DFT results

Mn4Zn3GaSi4 in Amm2
functional: hybrid DFT (HSE06)
remark: doubtful
volume per atom: 15.8 A^3/atom

TaScSr₂O₆ in P4/mmm, lattice fixed to that of Ba₂ScTaO₆
functional: hybrid DFT (HSE06)
theoretical band gap: 4.53 eV

CdS in R3m
functional: r²SCAN+D3(BJ)-ATM
remark: without LO-TO splitting
maximum zone-center phonon frequency (no LO-TO splitting): 299 cm-1
measured: CdS (F-43m): highest zone-centre phonon = 246 cm⁻¹ (film, 4.1 nm, 100 K, in situ resonant Raman)

B3N2P in Imm2
functional: GFN1-xTB (tight binding)
volume per atom: 7.8 A^3/atom